Calculated properties

According to vdW-DF-cx, fluorite-type strontium chloride in No. 225 has a polycrystalline shear modulus G of 14.8 GPa, an orientation-averaged Young's modulus of 39.2 GPa, an isotropic Poisson's ratio of 0.325, an elastic constant C11 of 72.8 GPa, an elastic constant C12 of 19.5 GPa and an elastic constant C13 of 19.5 GPa. When it is measured, the shear modulus is 14.41 GPa (fluorite, single crystal, 298 K, isotropic Hill average from single-crystal elastic constants, Brillouin scattering), the Poisson's ratio is 0.327 (fluorite, 298 K, Hill average of single-crystal constants, Brillouin scattering elastic constants), the C11 is 70.2 GPa and the C12 is 17.3 GPa (195 K, ultrasonic pulse echo).
At the rev-vdW-DF2 level, half-Heusler ErPdBi shows a polycrystalline shear modulus G of 39.2 GPa, an orientation-averaged Young's modulus of 102 GPa, an isotropic Poisson's ratio of 0.304, an elastic constant C11 of 136 GPa, an elastic constant C12 of 62.7 GPa and an elastic constant C13 of 62.7 GPa. When ErPdBi (F-43m) is measured, the Young's modulus is 110 GPa (half-Heusler, polycrystal, PEM).
At the vdW-DF2 level, wulfenite (PbMoO4) in I41/a shows a polycrystalline shear modulus G of 24.2 GPa, an orientation-averaged Young's modulus of 64.5 GPa, an isotropic Poisson's ratio of 0.334, an elastic constant C11 of 97.6 GPa, an elastic constant C12 of 57.7 GPa and an elastic constant C13 of 47.7 GPa. In the lab, it shows a shear modulus of 24.5 GPa (wulfenite, single crystal, 298 K, isotropic average), a Young's modulus of 66 GPa, a Poisson's ratio of 0.342 (298 K, Hill average from single-crystal elastic constants, ultrasonic pulse), a C11 of 108 GPa (wulfenite, single crystal, 298 K), a C12 of 61.9 GPa (single crystal) and a C13 of 52.8 GPa (single crystal).
At the BEEF-vdW level, layered lithium cobalt oxide in No. 166 shows a polycrystalline shear modulus G of 85.7 GPa, an orientation-averaged Young's modulus of 215 GPa, an isotropic Poisson's ratio of 0.253, an elastic constant C11 of 339 GPa, an elastic constant C12 of 93.8 GPa and an elastic constant C13 of 62.7 GPa. Experimentally, it has a shear modulus of 80 GPa (pulse-echo ultrasound), a Young's modulus of 191 GPa (nanoindentation) and a Poisson's ratio of 0.24 (pulse-echo ultrasound).
According to PBEsol, Mn7SiO12 in No. 142 has a polycrystalline shear modulus G of 70.2 GPa, an orientation-averaged Young's modulus of 186 GPa and an isotropic Poisson's ratio of 0.327.
At the PBE level, C54 titanium disilicide in No. 70 shows a polycrystalline shear modulus G of 112 GPa, an orientation-averaged Young's modulus of 266 GPa, an isotropic Poisson's ratio of 0.188, an elastic constant C11 of 311 GPa, an elastic constant C12 of 27.8 GPa and an elastic constant C13 of 83.7 GPa. Measurements on it find a shear modulus of 115 GPa, a Young's modulus of 258.9 GPa (293 K) and a Poisson's ratio of 0.24.
According to PBE+U, h-lutetium manganite in No. 185 has a polycrystalline shear modulus G of 72.4 GPa, an orientation-averaged Young's modulus of 187 GPa, an isotropic Poisson's ratio of 0.295, an elastic constant C11 of 212 GPa, an elastic constant C12 of 106 GPa and an elastic constant C13 of 112 GPa.
According to BEEF-vdW, rock-salt HfN in Fm-3m has a polycrystalline shear modulus G of 150 GPa, an orientation-averaged Young's modulus of 380 GPa, an isotropic Poisson's ratio of 0.264, an elastic constant C11 of 581 GPa, an elastic constant C12 of 112 GPa and an elastic constant C13 of 112 GPa. Measurements on it find a shear modulus of 174 GPa (rock salt), a Young's modulus of 464 GPa (NaCl type), a Poisson's ratio of 0.28 (sound velocity), a C11 of 679 GPa (rock salt) and a C12 of 119 GPa (rock salt).
At the revPBE level, magnesite (MgCO3) in R-3c shows a polycrystalline shear modulus G of 56.8 GPa, an orientation-averaged Young's modulus of 142 GPa, an isotropic Poisson's ratio of 0.247, an elastic constant C11 of 217 GPa, an elastic constant C12 of 64.6 GPa and an elastic constant C13 of 44.5 GPa. When MgCO3 (R-3c) is measured, the shear modulus is 67.93 GPa (calcite type, 298 K, Hill average from measured single-crystal stiffnesses, ultrasonic pulse), the Young's modulus is 169.7 GPa (magnesite), the Poisson's ratio is 0.247 (magnesite), the C11 is 259 GPa (magnesite), the C12 is 76 GPa (Brillouin scattering) and the C13 is 58.8 GPa (ultrasonic).
At the revPBE level, barium magnesium fluoride in No. 36 shows a polycrystalline shear modulus G of 25.3 GPa, an orientation-averaged Young's modulus of 65.2 GPa, an isotropic Poisson's ratio of 0.289, an elastic constant C11 of 110 GPa, an elastic constant C12 of 29.4 GPa and an elastic constant C13 of 55.4 GPa. When BaMgF4 (Cmc21) is measured, the shear modulus is 33.18 GPa (orthorhombic, 293 K, Hill average of measured single-crystal constants, ultrasonic pulse) and the Poisson's ratio is 0.269 (orthorhombic, 293 K, Hill average of measured single-crystal constants, ultrasonic pulse).
According to vdW-DF3-opt2, chromium gallium carbide in No. 194 has a polycrystalline shear modulus G of 120 GPa, an orientation-averaged Young's modulus of 294 GPa, an isotropic Poisson's ratio of 0.228, an elastic constant C11 of 322 GPa, an elastic constant C12 of 81.3 GPa and an elastic constant C13 of 122 GPa.
At the B3LYP level, B2 cesium chloride shows a polycrystalline shear modulus G of 6.58 GPa, an orientation-averaged Young's modulus of 17.1 GPa, an isotropic Poisson's ratio of 0.296, an elastic constant C11 of 31.6 GPa, an elastic constant C12 of 5.1 GPa and an elastic constant C13 of 5.1 GPa. Experimentally, it has a shear modulus of 10.03 GPa (CsCl type, 298 K, Hill average from single-crystal constants, ultrasonic pulse), a Young's modulus of 25.17 GPa (CsCl structure, polycrystal, 298 K, Voigt-Reuss-Hill average of single-crystal constants, from single-crystal elastic constants), a Poisson's ratio of 0.27 (cubic, polycrystal, 293 K), a C11 of 36.44 GPa (single crystal, 298 K) and a C12 of 8.82 GPa (CsCl type, single crystal, 298 K, adiabatic).